DFT results

Task: estimate the BEEF-vdW result for a neutral Ti vacancy (next to 4 Cu and 8 Ti) in Ti3Cu (P4/mmm) (32-atom cell) (remark: doubtful: the average over energy may be far from the value at the Fermi level itself, and can even change the other way).
Answer: DOS within ~0.4 eV of EF 1.081 states/eV per atom

Task: estimate the HSE06 result for orthorhombic perovskite neodymium scandate.
Answer: calculated electronic band gap 5.43 eV
As measured, NdScO3 (Pnma) has a band gap of 5.52 eV (film, ellipsometry).

Task: estimate the rVV10 result for WNb3Se8 (Cm).
Answer: enthalpy of formation -0.71 eV/atom

Task: estimate the optB88-vdW result for a (101)-oriented Ru3TaSi2 surface (P4/mmm) (11.1 Å thick) (remark: doubtful: it includes the strain energy of another functional's geometry).
Answer: specific surface energy 2.62 J/m²